First-principles data

Q: What does HSE06 give for NaLiV2O6 (C2/c)?
A: The calculated electronic band gap is 4.7 eV.

Q: What does r2SCAN+rVV10 give for KInSe2 (I-42d)?
A: The calculated electronic band gap is 1.8 eV.
In experiments on KInSe2 (C2/c), the band gap is 2.71 eV (film, UV/visible spectroscopy).

Task: estimate the r2SCAN+rVV10 result for NbO2(ClO2) (Cm).
Answer: calculated electronic band gap 2.3 eV

Q: What does HSE06+D3 give for Ga(NH2)Te (Cmc21)?
A: The calculated electronic band gap is 3.1 eV.

Q: What does r²SCAN give for PbGeS3 (Cc)?
A: The calculated electronic band gap is 2.7 eV.
When PbGeS3 (monoclinic, P21/c) is measured, the band gap is 2.57 eV.

Task: estimate the GGA-PBEsol result for Hf2Re (I4/mmm).
Answer: calculated electronic band gap 0.0 eV

Task: estimate the HSE06+D3 result for K5(NO2)(OH)4 (P1).
Answer: calculated electronic band gap 4.2 eV

Q: What does r2SCAN+D4 give for BiThO3(IO3) (Pca21)?
A: The calculated electronic band gap is 2.8 eV.